{"formula": "Cd3Sc2SiO8", "sg": "Cm", "xc": "DFT (r2SCAN)", "remark": "doubtful: it includes the strain energy of another functional's geometry", "E_f [eV/atom]": -2.28}
{"formula": "γ′-Ni3Al", "sg": "Pm-3m", "xc": "DFT-PBE", "net spin moment [Bohr magnetons per atom]": 0.12, "experimental value": "saturation moment per atom 0.0563 μB (magnetization measurement)"}
{"formula": "CdCl2", "sg": "#164", "xc": "HSE06@PBE", "computed smallest direct gap [eV]": 4.831, "experimental value": "CdCl2 (R-3m): band gap 6.4 eV (single crystal, near-normal-incidence reflectance)"}
{"formula": "Sr2RuSnO6", "sg": "I4/m", "case": "+3% uniaxial strain along [110]", "xc": "DFT-PBEsol", "near-Fermi-level density of states (DOS, window half-width ≈ 0.2 eV) [states/eV per atom]": 0.456, "spin polarization near EF [%]": -99.46, "maximum site-projected spin moment [μ_B]": 1.383, "elastic strain energy [meV atom⁻¹]": 6.901, "σ (uniaxial, tension positive) [GPa]": 5.992}
{"formula": "Cu3SbTe4", "sg": "#160", "case": "at 1.5 GPa", "xc": "DFT-PBE", "a [Å]": 4.217, "length of lattice vector c [Å]": 43.48, "density ρ [g/cc]": 6.121, "average nearest-neighbour interatomic distance [Å]": 2.586, "Te-site bond distance averaged over the first neighbor shell [Å]": 2.538}
{"formula": "AlGaInP3", "sg": "#156", "case": "+2% biaxial strain in the (0001) plane, other dimensions held", "xc": "GW (G0W0@LDA)", "computed smallest direct gap [eV]": 1.623}
{"formula": "PtSi", "sg": "P213", "xc": "SevenNet-0 (machine-learned potential)", "lowest q = 0 optical phonon frequency ν_opt (minus sign if imaginary) [cm^-1]": 15.36}
{"formula": "HfO4Zr", "sg": "#7", "case": "+1% biaxial strain in the (010) plane", "xc": "DFT-PBEsol", "static dielectric constant": 19.7, "experimental value": "Hf0.5Zr0.5O2 (alloy): static permittivity 61 (10 nm film, 1 kHz, zero bias, oxygen-deficient (0.1 s ozone dose), mixed orthorhombic/tetragonal, small-signal capacitance)"}
{"formula": "AlW", "sg": "#123", "case": "on the lattice of TiAl", "xc": "DFT-PBE", "stiffness matrix element C44 [GPa]": 86.01}
{"formula": "Cd7ZnS4Te4", "sg": "R3m", "xc": "DFT-PBEsol", "computed bandgap energy [eV]": 0.00}
{"formula": "CoNiPt", "sg": "#156", "case": "+1.5% uniaxial strain along [11-20], other dimensions held", "xc": "DFT-PBEsol", "average nearest-neighbour interatomic distance [Å]": 2.487, "distance from nickel to the closest atom in its first coordination shell [Å]": 2.416, "maximum first-shell Ni–neighbour separation r_max [Å]": 2.660}
{"formula": "Al4P3Sb", "sg": "Amm2", "xc": "PET-OMAD-S (machine-learned potential)", "lowest q = 0 optical phonon frequency ν_opt (minus sign if imaginary) [cm^-1]": 57.74}
{"formula": "ZrW3Si4", "sg": "Pmm2", "xc": "LAK", "remark": "doubtful: it includes the strain energy of another functional's geometry", "E_f [eV/atom]": 0.04}
{"formula": "Cu", "sg": "Fm-3m", "xc": "MEAM (force field)", "shear modulus (VRH average) [GPa]": 51.52, "modulus of elasticity (Hill average) [GPa]": 137.9, "stiffness matrix element C11 [GPa]": 176.4, "stiffness matrix element C12 [GPa]": 125.3, "stiffness matrix element C44 [GPa]": 82.08, "Hill-averaged Poisson ratio": 0.339, "experimental value": "shear modulus 45 GPa (fcc), Young's modulus 130 GPa (fcc, 298 K), C11 168.4 GPa (single crystal, 300 K, adiabatic), C12 119.9 GPa (single crystal, 298 K), C44 75.8 GPa (fcc), Poisson's ratio 0.33 (polycrystal, cast)"}
{"formula": "aragonite CCaO3", "sg": "#62", "xc": "GLLB-SC", "electron band mass [m0]": 1.39}
{"formula": "GaInPSb", "sg": "#25", "xc": "DFT (LDA)", "E_f [eV/atom]": -0.15}
{"formula": "Ag4HgRh2Si", "sg": "#160", "case": "on the lattice of Li4Rh2HgSi", "xc": "DFT-PBEsol", "near-Fermi-level density of states (DOS, window half-width ≈ 0.2 eV) [states/eV per atom]": 0.428}
{"formula": "TiVNbCo9", "sg": "P4mm", "xc": "MACE-MPA-0 (machine-learned potential)", "stiffness matrix element C44 [GPa]": 138.7}
{"formula": "LaMnO3", "sg": "#221", "xc": "PET-OMat-S (machine-learned potential)", "V/N [Å³/atom]": 12.2, "experimental value": "LaMnO3 (Pnma): volume 12.12 Å³/atom (diffraction)"}
{"formula": "orthorhombic GeNi2", "case": "+0.75% biaxial strain in the (010) plane", "xc": "DFT-PBE", "V/N [Å³/atom]": 12.1}
{"formula": "AgAlCu2", "sg": "#225", "xc": "EAM (force field)", "stiffness matrix element C11 [GPa]": 86.26, "stiffness matrix element C12 [GPa]": 110.1, "stiffness matrix element C44 [GPa]": 49.46}
{"formula": "MgS5Zn4", "sg": "#119", "xc": "B3LYP", "computed smallest direct gap [eV]": 3.665}
{"formula": "A-site-ordered spinel Cr4CuGaS8", "xc": "DFT-PBEsol", "remark": "doubtful: it includes the strain energy of another functional's geometry", "E_f [eV/atom]": -0.69}
{"formula": "Se2Ta", "sg": "#194", "xc": "DFT (LDA)", "near-Fermi-level density of states (DOS, window half-width ≈ 0.2 eV) [states/eV per atom]": 0.818}
{"formula": "Pt6Ge2Si", "sg": "P-6", "case": "-1.6% biaxial strain in the (11-20) plane", "xc": "AM05", "near-Fermi-level density of states (DOS, window half-width ≈ 0.2 eV) [states/eV per atom]": 0.198}
{"formula": "rock-salt INa", "case": "at 1.5 GPa", "xc": "GLLB-SC", "computed bandgap energy [eV]": 6.83, "experimental value": "INa (Fm-3m) at ambient pressure: band gap 5.8 eV"}
{"formula": "Fe3Si", "sg": "#221", "xc": "MACE-MPA-0 (machine-learned potential)", "V/N [Å³/atom]": 11.3, "experimental value": "Fe3Si (Fm-3m): volume 11.34 Å³/atom (diffraction)"}
{"formula": "C2SiTa", "sg": "#156", "case": "at 3 GPa", "xc": "DFT-PBEsol", "near-Fermi-level density of states (DOS, window half-width ≈ 0.4 eV) [states/eV per atom]": 0.304}
{"formula": "Al2LiRh", "sg": "#225", "xc": "DFT-PBEsol", "V/N [Å³/atom]": 13.5, "experimental value": "volume 13.35 Å³/atom (diffraction)"}
{"formula": "As3FeNaO9", "sg": "#188", "xc": "PBE+U", "E_f [eV/atom]": -1.71}
{"formula": "NiO6Si2Sr", "sg": "#15", "xc": "DFT-PBE", "density ρ [g/cc]": 4.194, "average nearest-neighbour interatomic distance [Å]": 1.761, "a [Å]": 9.946, "cell length b [Å]": 9.275, "length of lattice vector c [Å]": 5.309, "cell angle beta (conventional cell) [deg]": 105.2}
{"formula": "Cl2Fe", "sg": "#225", "xc": "DFT-PBEsol", "remark": "not the ground state; doubtful: the average over energy may be far from the value at the Fermi level itself, and can even change the other way", "near-Fermi-level density of states (DOS, window half-width ≈ 0.2 eV) [states/eV per atom]": 1.740}